First-principles data

* Hg3CdTe4 (P-43m), temperature: 300: Boltzmann equation in the hybrid HSE06 (remark: k-mesh untested) average lattice thermal conductivity at 300 K from the Boltzmann transport equation (HSE06) 1.11 W m⁻¹ K⁻¹, phonon thermal conductivity κph in the direction where it is lowest, from the Boltzmann equation with HSE06 at 300 K 1.11 W m⁻¹ K⁻¹, lattice thermal conductivity anisotropy ratio κ_max/κ_min at 300 K (BTE, HSE06) 1.00
* CaCdZn2Se4 (calcium cadmium zinc selenide) (I-42m), temperature: 300: Boltzmann equation in the hybrid HSE06 average lattice thermal conductivity at 300 K from the Boltzmann transport equation (HSE06) 3.55 W m⁻¹ K⁻¹, phonon thermal conductivity κph in the direction where it is lowest, from the Boltzmann equation with HSE06 at 300 K 3.04 W m⁻¹ K⁻¹, lattice thermal conductivity anisotropy ratio κ_max/κ_min at 300 K (BTE, HSE06) 1.25, average phonon broadening relative to mode frequency at 300 K from the BTE with the HSE06 hybrid functional 1.56 %, coherence fraction κC/κL at 300 K (HSE06, BTE) 3.65 %
* Ge3Te4 (R-3m), temperature: 300: Boltzmann equation in the hybrid HSE06+D3 (remark: without scattering by electrons; metallic, and in good metals electrons carry most of the heat; the lattice part leaves out scattering by electrons, so may be too high) average lattice thermal conductivity at 300 K from the Boltzmann transport equation (HSE06) 2.65 W m⁻¹ K⁻¹, phonon thermal conductivity κph in the direction where it is lowest, from the Boltzmann equation with HSE06 at 300 K 1.37 W m⁻¹ K⁻¹, lattice thermal conductivity anisotropy ratio κ_max/κ_min at 300 K (BTE, HSE06) 2.40
* MgMnTe2 (P-4m2), temperature: 300: Boltzmann equation in the hybrid HSE06 (remark: without scattering by spins) average lattice thermal conductivity at 300 K from the Boltzmann transport equation (HSE06) 12.18 W m⁻¹ K⁻¹, phonon thermal conductivity κph in the direction where it is lowest, from the Boltzmann equation with HSE06 at 300 K 11.80 W m⁻¹ K⁻¹, lattice thermal conductivity anisotropy ratio κ_max/κ_min at 300 K (BTE, HSE06) 1.09
* MgCdZn2O4 (magnesium cadmium zinc oxide) (I-42m), temperature: 300: Boltzmann equation in the hybrid HSE06 average lattice thermal conductivity at 300 K from the Boltzmann transport equation (HSE06) 17.44 W m⁻¹ K⁻¹, phonon thermal conductivity κph in the direction where it is lowest, from the Boltzmann equation with HSE06 at 300 K 14.90 W m⁻¹ K⁻¹, lattice thermal conductivity anisotropy ratio κ_max/κ_min at 300 K (BTE, HSE06) 1.26, average phonon broadening relative to mode frequency at 300 K from the BTE with the HSE06 hybrid functional 1.10 %
* Ni1 P4 Si3 (I-42m), temperature: 300: Boltzmann equation in the hybrid HSE06 average lattice thermal conductivity at 300 K from the Boltzmann transport equation (HSE06) 47.19 W m⁻¹ K⁻¹, phonon thermal conductivity κph in the direction where it is lowest, from the Boltzmann equation with HSE06 at 300 K 43.03 W m⁻¹ K⁻¹, lattice thermal conductivity anisotropy ratio κ_max/κ_min at 300 K (BTE, HSE06) 1.15, average phonon broadening relative to mode frequency at 300 K from the BTE with the HSE06 hybrid functional 0.40 %, coherence fraction κC/κL at 300 K (HSE06, BTE) 0.24 %; vs experiment: thermal conductivity 10 W/(m K) (polycrystal, 300 K, PPMS thermal transport option)
* O12 Sc6 Te1 (R-3), temperature: 300: Boltzmann equation in the hybrid HSE06 average lattice thermal conductivity at 300 K from the Boltzmann transport equation (HSE06) 7.95 W m⁻¹ K⁻¹, phonon thermal conductivity κph in the direction where it is lowest, from the Boltzmann equation with HSE06 at 300 K 7.16 W m⁻¹ K⁻¹, lattice thermal conductivity anisotropy ratio κ_max/κ_min at 300 K (BTE, HSE06) 1.33, average phonon broadening relative to mode frequency at 300 K from the BTE with the HSE06 hybrid functional 1.90 %, coherence fraction κC/κL at 300 K (HSE06, BTE) 9.00 %
* half-Heusler LaPdBi, temperature: 300: Boltzmann equation in the hybrid HSE06 average lattice thermal conductivity at 300 K from the Boltzmann transport equation (HSE06) 3.44 W m⁻¹ K⁻¹, phonon thermal conductivity κph in the direction where it is lowest, from the Boltzmann equation with HSE06 at 300 K 3.44 W m⁻¹ K⁻¹, lattice thermal conductivity anisotropy ratio κ_max/κ_min at 300 K (BTE, HSE06) 1.00, average phonon broadening relative to mode frequency at 300 K from the BTE with the HSE06 hybrid functional 1.00 %, coherence fraction κC/κL at 300 K (HSE06, BTE) 1.00 %
* Tm6MnSn2S14 (thulium manganese tin sulfide) (P3), temperature: 300: Boltzmann equation in the hybrid HSE06 (remark: without scattering by spins) average lattice thermal conductivity at 300 K from the Boltzmann transport equation (HSE06) 0.86 W m⁻¹ K⁻¹, phonon thermal conductivity κph in the direction where it is lowest, from the Boltzmann equation with HSE06 at 300 K 0.75 W m⁻¹ K⁻¹, lattice thermal conductivity anisotropy ratio κ_max/κ_min at 300 K (BTE, HSE06) 1.45
* alpha-quartz BeF2 (P3121), temperature: 300: Boltzmann equation in the hybrid HSE06 average lattice thermal conductivity at 300 K from the Boltzmann transport equation (HSE06) 1.99 W m⁻¹ K⁻¹, phonon thermal conductivity κph in the direction where it is lowest, from the Boltzmann equation with HSE06 at 300 K 1.75 W m⁻¹ K⁻¹, lattice thermal conductivity anisotropy ratio κ_max/κ_min at 300 K (BTE, HSE06) 1.40, average phonon broadening relative to mode frequency at 300 K from the BTE with the HSE06 hybrid functional 6.50 %, coherence fraction κC/κL at 300 K (HSE06, BTE) 28.00 %
* spinel iron(II) orthogermanate, temperature: 300: Boltzmann equation in the hybrid HSE06 (remark: without scattering by spins, k-mesh untested) average lattice thermal conductivity at 300 K from the Boltzmann transport equation (HSE06) 11.52 W m⁻¹ K⁻¹, phonon thermal conductivity κph in the direction where it is lowest, from the Boltzmann equation with HSE06 at 300 K 10.77 W m⁻¹ K⁻¹, lattice thermal conductivity anisotropy ratio κ_max/κ_min at 300 K (BTE, HSE06) 1.10
* LiAgAl2Se4 (I-4), temperature: 300: Boltzmann equation in the hybrid HSE06 average lattice thermal conductivity at 300 K from the Boltzmann transport equation (HSE06) 2.75 W m⁻¹ K⁻¹, phonon thermal conductivity κph in the direction where it is lowest, from the Boltzmann equation with HSE06 at 300 K 2.60 W m⁻¹ K⁻¹, lattice thermal conductivity anisotropy ratio κ_max/κ_min at 300 K (BTE, HSE06) 1.09, average phonon broadening relative to mode frequency at 300 K from the BTE with the HSE06 hybrid functional 2.72 %, coherence fraction κC/κL at 300 K (HSE06, BTE) 3.54 %
* Cs2Pd3S4 (cesium palladium sulfide) (Fmmm), temperature: 300: Boltzmann equation in the hybrid HSE06 average lattice thermal conductivity at 300 K from the Boltzmann transport equation (HSE06) 2.68 W m⁻¹ K⁻¹, phonon thermal conductivity κph in the direction where it is lowest, from the Boltzmann equation with HSE06 at 300 K 0.22 W m⁻¹ K⁻¹, lattice thermal conductivity anisotropy ratio κ_max/κ_min at 300 K (BTE, HSE06) 19.07, average phonon broadening relative to mode frequency at 300 K from the BTE with the HSE06 hybrid functional 1.76 %, coherence fraction κC/κL at 300 K (HSE06, BTE) 2.87 %
* LiAlTiO4 (lithium aluminum titanium oxide) (P4_322), temperature: 300: Boltzmann equation in the hybrid HSE06 average lattice thermal conductivity at 300 K from the Boltzmann transport equation (HSE06) 6.64 W m⁻¹ K⁻¹, phonon thermal conductivity κph in the direction where it is lowest, from the Boltzmann equation with HSE06 at 300 K 6.47 W m⁻¹ K⁻¹, lattice thermal conductivity anisotropy ratio κ_max/κ_min at 300 K (BTE, HSE06) 1.08, average phonon broadening relative to mode frequency at 300 K from the BTE with the HSE06 hybrid functional 3.19 %, coherence fraction κC/κL at 300 K (HSE06, BTE) 14.70 %
* Mg2 N3 P1 (Cmc2_1), temperature: 300: Boltzmann equation in the hybrid HSE06 average lattice thermal conductivity at 300 K from the Boltzmann transport equation (HSE06) 28.39 W m⁻¹ K⁻¹, phonon thermal conductivity κph in the direction where it is lowest, from the Boltzmann equation with HSE06 at 300 K 23.25 W m⁻¹ K⁻¹, lattice thermal conductivity anisotropy ratio κ_max/κ_min at 300 K (BTE, HSE06) 1.40, average phonon broadening relative to mode frequency at 300 K from the BTE with the HSE06 hybrid functional 0.89 %, coherence fraction κC/κL at 300 K (HSE06, BTE) 1.40 %
* Ruddlesden-Popper Ba2ZrO4 (I4/mmm), temperature: 300: Boltzmann equation in the hybrid HSE06 average lattice thermal conductivity at 300 K from the Boltzmann transport equation (HSE06) 3.23 W m⁻¹ K⁻¹, phonon thermal conductivity κph in the direction where it is lowest, from the Boltzmann equation with HSE06 at 300 K 2.62 W m⁻¹ K⁻¹, lattice thermal conductivity anisotropy ratio κ_max/κ_min at 300 K (BTE, HSE06) 1.35, average phonon broadening relative to mode frequency at 300 K from the BTE with the HSE06 hybrid functional 5.27 %, coherence fraction κC/κL at 300 K (HSE06, BTE) 9.93 %
* Cs2Zn3SnP4 (cesium zinc tin phosphide) (Cm), temperature: 300: Boltzmann equation in the hybrid HSE06 average lattice thermal conductivity at 300 K from the Boltzmann transport equation (HSE06) 1.66 W m⁻¹ K⁻¹, phonon thermal conductivity κph in the direction where it is lowest, from the Boltzmann equation with HSE06 at 300 K 0.89 W m⁻¹ K⁻¹, lattice thermal conductivity anisotropy ratio κ_max/κ_min at 300 K (BTE, HSE06) 2.73, average phonon broadening relative to mode frequency at 300 K from the BTE with the HSE06 hybrid functional 2.70 %, coherence fraction κC/κL at 300 K (HSE06, BTE) 7.00 %
* Al4 Ge1 O8 (C2/m), temperature: 300: Boltzmann equation in the hybrid HSE06 average lattice thermal conductivity at 300 K from the Boltzmann transport equation (HSE06) 26.47 W m⁻¹ K⁻¹, phonon thermal conductivity κph in the direction where it is lowest, from the Boltzmann equation with HSE06 at 300 K 15.96 W m⁻¹ K⁻¹, lattice thermal conductivity anisotropy ratio κ_max/κ_min at 300 K (BTE, HSE06) 2.55, mean phonon Γ/ω (HSE06, 300 K) 0.8 %, coherence fraction κC/κL at 300 K (HSE06, BTE) 1.85 %
* CeTh3O8 (cerium thorium oxide) (R-3m), temperature: 300: Boltzmann equation in the hybrid HSE06 average lattice thermal conductivity at 300 K from the Boltzmann transport equation (HSE06) 9.24 W m⁻¹ K⁻¹, phonon thermal conductivity κph in the direction where it is lowest, from the Boltzmann equation with HSE06 at 300 K 8.93 W m⁻¹ K⁻¹, lattice thermal conductivity anisotropy ratio κ_max/κ_min at 300 K (BTE, HSE06) 1.05, average phonon broadening relative to mode frequency at 300 K from the BTE with the HSE06 hybrid functional 2.40 %, coherence fraction κC/κL at 300 K (HSE06, BTE) 9.92 %
* Ba3Co(CN)3 (P63/m), temperature: 300: Boltzmann equation in the hybrid HSE06 average lattice thermal conductivity at 300 K from the Boltzmann transport equation (HSE06) 2.33 W m⁻¹ K⁻¹, phonon thermal conductivity κph in the direction where it is lowest, from the Boltzmann equation with HSE06 at 300 K 1.78 W m⁻¹ K⁻¹, lattice thermal conductivity anisotropy ratio κ_max/κ_min at 300 K (BTE, HSE06) 1.92, average phonon broadening relative to mode frequency at 300 K from the BTE with the HSE06 hybrid functional 3.30 %, coherence fraction κC/κL at 300 K (HSE06, BTE) 7.00 %
* Al1 Sb1 Te1 Zn1 (Pmn2_1), temperature: 300, grain: 20: Boltzmann equation in the hybrid HSE06 average lattice thermal conductivity at 300 K from the Boltzmann transport equation (HSE06) 13.77 W m⁻¹ K⁻¹, phonon thermal conductivity κph in the direction where it is lowest, from the Boltzmann equation with HSE06 at 300 K 13.32 W m⁻¹ K⁻¹, lattice thermal conductivity anisotropy ratio κ_max/κ_min at 300 K (BTE, HSE06) 1.09, average phonon broadening relative to mode frequency at 300 K from the BTE with the HSE06 hybrid functional 0.71 %, coherence fraction κC/κL at 300 K (HSE06, BTE) 0.32 %, isotropically averaged κph for 20 nm grains at 300 K at the HSE06 level 2.54 W m⁻¹ K⁻¹
* BiScO4 (bismuth scandium oxide) (P2/c), temperature: 300: Boltzmann equation in the hybrid HSE06 average lattice thermal conductivity at 300 K from the Boltzmann transport equation (HSE06) 11.73 W m⁻¹ K⁻¹, phonon thermal conductivity κph in the direction where it is lowest, from the Boltzmann equation with HSE06 at 300 K 10.40 W m⁻¹ K⁻¹, lattice thermal conductivity anisotropy ratio κ_max/κ_min at 300 K (BTE, HSE06) 1.24, average phonon broadening relative to mode frequency at 300 K from the BTE with the HSE06 hybrid functional 1.28 %, coherence fraction κC/κL at 300 K (HSE06, BTE) 2.46 %
* Ba3SnN (barium tin nitride) (P2_1/c), temperature: 300: Boltzmann equation in the hybrid HSE06 (remark: k-mesh untested) average lattice thermal conductivity at 300 K from the Boltzmann transport equation (HSE06) 0.83 W m⁻¹ K⁻¹, κL along the lowest-κL direction (HSE06, 300 K) 0.69 W m⁻¹ K⁻¹, HSE06 anisotropy ratio (max/min) of the lattice thermal conductivity at 300 K 1.48
* O6 Sb1 Sc1 Zn2 (R3), temperature: 300: Boltzmann equation in the hybrid HSE06 average lattice thermal conductivity at 300 K from the Boltzmann transport equation (HSE06) 4.69 W m⁻¹ K⁻¹, phonon thermal conductivity κph in the direction where it is lowest, from the Boltzmann equation with HSE06 at 300 K 4.56 W m⁻¹ K⁻¹, lattice thermal conductivity anisotropy ratio κ_max/κ_min at 300 K (BTE, HSE06) 1.04, average phonon broadening relative to mode frequency at 300 K from the BTE with the HSE06 hybrid functional 2.72 %, coherence fraction κC/κL at 300 K (HSE06, BTE) 9.45 %